We ran r2SCAN+rVV10 on ThMn2 in P6/mmm and found that its net moment is 2.39 μB per atom.
When triclinic NbAlF₈ in P1̄, no. 2 is calculated with G0W0@r2SCAN (with r2SCAN's spin-orbit coupling added), the calculated least direct gap by G0W0 with spin-orbit coupling is 9.99 eV and the calculated excess of the least direct gap over the band gap by G0W0 with spin-orbit coupling is 0.03 eV.
When monoclinic Hf₅Y₄N₁₀ in C2/m, no. 12 is calculated with DFT (r2SCAN), the shear modulus is 126 GPa and the Young's modulus is 311 GPa.
When LaCu3Fe4O12 in Im-3 is calculated with a learned potential, on slabs that it relaxed and DFT didn't, the mean surface energy of the equilibrium shape, from slabs that a learned potential relaxed and DFT didn't is 1.43 J/m², the share of the equilibrium shape on its main form of face, from slabs that a learned potential relaxed and DFT didn't is 57 %, the flatness of the equilibrium shape, from slabs that a learned potential relaxed and DFT didn't is 1, the elongation of the equilibrium shape, from slabs that a learned potential relaxed and DFT didn't is 1 and the sphericity of the equilibrium shape, from slabs that a learned potential relaxed and DFT didn't is 0.96.
We ran HSE06+D3 on rhombohedral Pb₂Sb₃O₉F in R3̄, no. 148 and found that its energy of formation is -1.49 eV per atom.
When Ni2Cu49Ge6 in Cm is calculated with DFT (PBEsol), the density is 9.14 g/cm³, the energy above competing phases is 33 meV/atom and the states at Fermi level is 0.32 per eV per atom.
When orthorhombic Al₉Ir₃Lu₂ in Cmcm, no. 63 is calculated with DFT (r2SCAN), the density is 8.56 g/cm³, the energy above competing phases is -97 meV/atom, the cohesive energy is 5.37 eV/atom and the states at Fermi level is 0.30 per eV per atom.
We ran DFT (r2SCAN) on the orthorhombic Mg₄Ba₃Si₄ (0 1 1) surface in Immm, no. 71 and found that its ionization potential is 2.13 eV.
When orthorhombic caesium oxide in Pnnm, no. 58 is calculated with hybrid DFT (HSE06), the calculated least direct gap is 2.26 eV and the calculated band gap with spin-orbit coupling is 2.06 eV. Experiment gives Cs2O (R-3m) a smallest direct gap of 2.2 eV (powder, 4.2 K, optical absorption) and a band gap of 2.0 eV (n-type).
When GaCsS₂-mC16 is calculated with r2SCAN+rVV10, the energy of formation is -1.26 eV per atom.
We ran DFT (r2SCAN) on the tetragonal Cu₂TlSe₂ (1 0 3) surface in I4/mmm, no. 139 and found that its work function is 4.87 eV.
When rhombohedral MoVZn₂RbO₈ in R3, no. 146 is calculated with DFT (r2SCAN), the density is 4.23 g/cm³, the energy above competing phases is 15 meV/atom and the cohesive energy is 4.97 eV/atom.
We ran DFT (r2SCAN) on RbAu in P63/mmc and found that its net moment is 0.00 μB per atom.
When the monoclinic Mg₅CuO₆ (1 0 1̄) surface in C2/m, no. 12 is calculated with DFT (r2SCAN), the ionization potential is 4.33 eV.
We ran DFT (r2SCAN) on the (001) surface of Lu3Mg2GaGe2O12 in I41/a and found that its surface energy is 1.39 J/m².
When the hexagonal AlGa₂Ni₃ (202̄1) surface in P6/mmm, no. 191 (without spin polarization) is calculated with DFT (r2SCAN), the work function is 4.61 eV.
When rhombohedral tin sesquioxide in R3̄, no. 148 (scheme: MBD-FI, parts: layers) is calculated with HSE06 without dispersion (on r2SCAN+rVV10's structures), the exfoliation energy in HSE06 without a dispersion term is -1.3 meV/Å².
When tetragonal CuRb₂SbSe₄ in I4̄, no. 82 is calculated with hybrid DFT (HSE06), the net moment is 0.00 μB per atom.
We ran hybrid DFT (HSE06) on orthorhombic Al₅As₃Se₃ in Pmc2₁, no. 26 and found that its calculated least direct gap is 3.10 eV.
When Ca5N3 in C2/c is calculated with r2SCAN+rVV10 (remark: the magnetic order is undecided), the largest atomic moment is 0.05 μB, the magnetisation is 0.05 T and the size of the spin polarisation at Fermi level is 49 %.
We ran hybrid DFT (HSE06) on orthorhombic SnGeClF₃ in Aem2, no. 39 and found that its calculated least direct gap is 4.73 eV and its calculated band gap with spin-orbit coupling is 4.50 eV.
When rhombohedral SnSrAs₂ in R3̄m, no. 166 is calculated with r2SCAN+rVV10, the shear modulus is 29 GPa and the Young's modulus is 75 GPa.
When orthorhombic Zn₂HgSi₃As₆ in Fdd2, no. 43 is calculated with DFT (r2SCAN), the calculated band gap is 1.16 eV.
We ran r2SCAN+rVV10 on orthorhombic Ga₄CoMg in Pmma, no. 51 and found that its density is 6.42 g/cm³, its energy above competing phases is 16 meV/atom, its cohesive energy is 3.33 eV/atom and its states at Fermi level is 0.20 per eV per atom.
We ran DFT (r2SCAN) on trigonal Zr₁₆Mg₇Sc₈Ba₂C₁₉ in P3̄m1, no. 164 and found that its shear modulus is 56 GPa and its Young's modulus is 136 GPa.
When trigonal Pt₂Ru in P3̄m1, no. 164 (face: (0 0 1)) is calculated with DFT (r2SCAN), the mean surface energy of the equilibrium shape is 1.87 J/m², the flatness of the equilibrium shape is 1.22, the elongation of the equilibrium shape is 1, the sphericity of the equilibrium shape is 0.89, the formation energy of a 5 nm particle is 0.260 eV per atom and the share of the equilibrium shape on {0001} is 29 %.
We ran DFT (r2SCAN) on rhombohedral Cr₃GaMn₂S₈ in R3̄m, no. 166 and found that its density is 3.77 g/cm³, its energy above competing phases is 22 meV/atom and its cohesive energy is 4.14 eV/atom.
We ran a fit to the RPA's screening (on r2SCAN's bands) on trigonal barium tetragermanate in P321, no. 150 and found that its inverse range of the screening is 1.37 Å⁻¹.
When MgVO2 in I41/amd is calculated with hybrid DFT (HSE06), the calculated band gap is 2.84 eV.
When tapiolite-(Mn) (manganese tantalate) is calculated with hybrid DFT (HSE06), the net moment is 0.00 μB per atom.
When the (110) surface of YPdCu4 in F-43m is calculated with DFT (r2SCAN), the surface energy is 1.63 J/m².
When tetragonal magnesium indium telluride in P4̄2m, no. 111 is calculated with a learned potential, on slabs that it relaxed and DFT didn't, the mean surface energy of the equilibrium shape, from slabs that a learned potential relaxed and DFT didn't is 0.50 J/m², the share of the equilibrium shape on its main form of face, from slabs that a learned potential relaxed and DFT didn't is 25 %, the flatness of the equilibrium shape, from slabs that a learned potential relaxed and DFT didn't is 1.38, the elongation of the equilibrium shape, from slabs that a learned potential relaxed and DFT didn't is 1 and the sphericity of the equilibrium shape, from slabs that a learned potential relaxed and DFT didn't is 0.93.